First-principles data

| crystal | symmetry | case | experiment | method | remark | calculated band gap [eV] |
|---|---|---|---|---|---|---|
| ordered Li0.5K1.5S | P-4m2 | - | - | HSE06 | - | 3.3 |
| zinc indium selenide | P-42m | +1% biaxial strain parallel to (001) | unstrained ZnIn2Se4 (phase not stated): band gap 1.82 eV (one of three discrepant reported values) | r2SCAN+D4 | - | 1.4 |
| terbium oxysulfide | P-3m1 | - | - | r2SCAN+SOC | - | 0.6 |
| MgMo2Se4 | Fd-3m | - | - | HISS | not the ground state | 1.8 |
| SnAuLi | P63/mmc | - | - | LDA | - | 0.0 |
| MgPd2Zn | Cmmm | - | - | HISS+SOC | - | 0.0 |
| SnZnSeTe | Pm | - | - | rVV10 | - | 0.0 |
| Ni2SnSb | R-3m | on the lattice of Au2SnSb | - | HSE06 | - | 0.0 |
| GaAlB2N4 | Cm | -2.4% biaxial strain in the (100) plane, other dimensions held | - | TPSSh | - | 4.7 |
| CsPbInCl6 | P312 | - | - | LDA (VWN) | - | 3.2 |
| Mg2NaKAs2 | P4mm | - | - | HSE06 | - | 1.6 |
| Cs2NaKSe2 | P4mm | - | - | r2SCAN0 | - | 3.1 |
| HfMg2O4 | Fd-3m | - | - | PBEsol | - | 4.4 |
| aluminum nitride | Fm-3m | -1% biaxial strain parallel to (110) | unstrained AlN (wurtzite, P63mc): band gap 6.1 eV (0 K) | QSGW | - | 7.2 |
| Nb2CuSb3 | P-4m2 | uniaxial [001] strain of +1.5% | - | TM | - | 0.0 |
| KNaTeBr6 | P312 | +0.5% uniaxial strain along [11-20] | - | MS2 | - | 2.7 |
| Cu2Ni | C2/m | - | - | HSE06 | - | 0.0 |
| ordered VGe0.75Sn0.25 | R3m | - | - | HSE06 | - | 0.0 |
| TiAg2Na2Se4 | C222 | - | - | HSE06 | - | 1.8 |
| InAl3P3Sb | P3m1 | - | - | HSE06 | - | 1.1 |
| B20 AlPt | - | under +2.25% shear between [110] and [001] | unstrained AlPt (P213): band gap 0 eV (a metal, no gap) | HSE06 | - | 0.0 |
| In2SeI4 | I4/mmm | - | - | LDA | - | 0.2 |
| AlNi2Ca | R-3m | lattice parameters set to CaNi2Ga values | - | MS1 | - | 0.0 |
| Bi2RuFeLa6 | R3m | - | - | MS-B86bl | doubtful | 0.0 |
| BiSn6Au3Sb2 | C2/m | +1.5% [001] uniaxial strain, lateral dimensions fixed | - | r2SCAN+SOC | - | 0.0 |
| germanium monoselenide | Pnma | lattice parameters set to SnSe values | unstrained GeSe (orthorhombic, Pnma): band gap 1.1 eV (indirect) | GW (G0W0@HSE06) | - | 1.8 |
| Pb7S5Se2 | R-3m | - | - | B3LYP+SOC | - | 0.9 |
| ZnTaZr | Imma | - | - | HSE06 | - | 0.0 |
| zinc-blende GaP | F-43m | - | band gap 2.24 eV (300 K) | HSE06 | - | 2.3 |
| InCu2Sn4 | R-3m | - | - | rVV10 | - | 0.0 |
| Mg2BaAs2 | I4/mmm | - | - | revTPSS | - | 0.5 |
| α-silicon nitride | - | under +6.75% shear between [0001] and [11-20] | unstrained Si3N4 (P31c): optical gap 5.6 eV (powder, diffuse reflectance edge) | HSE06 | - | 5.9 |